Calculated properties

Crystal	Space group	Case	Theory	Remark	Volume [Å³/atom]	measured
NbRuCoPt	No. 47	-1.5% biaxial strain parallel to (001)	BEEF-vdW	-	14	-
MgCdHg₂Se₄	No. 160	-	r²SCAN	-	29	-
Cu2SnS3	P-3m1	-	GGA-PBEsol	-	16	Cu2SnS3 (Cc): volume 20.06 Å³/atom (293 K, diffraction)
NbPt₃S₈	No. 164	+1.2% biaxial strain parallel to (0001)	rev-vdW-DF2	-	19	-
Nb₂MnIn	No. 123	-1% biaxial strain parallel to (001)	r²SCAN	-	17	-
CuGa2PS2	I-4m2	+1.5% uniaxial strain along [001]	MACE-MPA-0 (machine-learned potential)	-	20	-
TeSe₂	No. 166	-	rev-vdW-DF2	-	27	-
ordered Ga₀.₅Al₀.₅As	No. 156	-	GGA-PBEsol	-	23	-
Sc₂GeO₄	No. 166	-	r²SCAN	-	13	-
Mg2ZnSnO4	C2/m	-	GGA-PBEsol	doubtful: it relaxed to a cell whose proportions differ from the given one's by over 8%	11	-
Cd5SSeTe3	R3m	-	GGA-PBEsol	-	31	-
CrNi	No. 221	-	GGA-PBEsol	-	12	-
MgPb₄SSe₄	No. 87	P = 3 GPa	r²SCAN	-	26	-
Ca₄CoNi₃Ga₈	No. 8	-	r2SCAN+rVV10	-	18	-
MoSTe	Imma	-	GGA-PBEsol	-	20	-
Ag12Al5In	P-62m	-	GGA-PBEsol	-	16	-
Nb₅Ir₄Pd	No. 123	+2% uniaxial strain parallel to [001]	r²SCAN	-	16	-
Ti5Co4Al	P4/mmm	-	r²SCAN	-	14	-
LaNi4Ga2Al	R-3m	-	HSE	-	15	-
ordered GaSb₀.₂₅As₀.₇₅	No. 8	+3% uniaxial strain parallel to [001]	GFN1-xTB (tight binding)	-	26	-
HgGa₂Te₂Se₂	No. 1	-	r²SCAN	-	30	-
BaMg₂P₂	No. 139	-	HSE	-	24	-
Nb₂Mo₃Se₁₀	No. 8	P = 2 GPa	r2SCAN+D3(BJ)	-	20	-
SbS	No. 164	+1% biaxial strain parallel to (0001)	r2SCAN+D3(BJ)	-	26	-
La2YMn4Sn4	Immm	-	SevenNet-0 (machine-learned potential)	not the ground state	24	-
stannite Cu2ZnGeSe4	I-42m	-	CAM-B3LYP	-	22	volume 21.73 Å³/atom (diffraction)
Y₂CoCrO₆	No. 148	-	HSE	-	10	-
Ni₃AgCu₂In₂	No. 160	-	r²SCAN	-	14	-
Sc₆MnGeN	No. 216	-	GGA-PBEsol	-	18	-
PdZn₄	No. 71	-	GGA-PBEsol	-	14	-
bcc Ar	-	-	HSE06+D3	-	44	-
C₂N₂S	No. 61	-	rVV10	-	17	volume 18.88 Å³/atom (diffraction)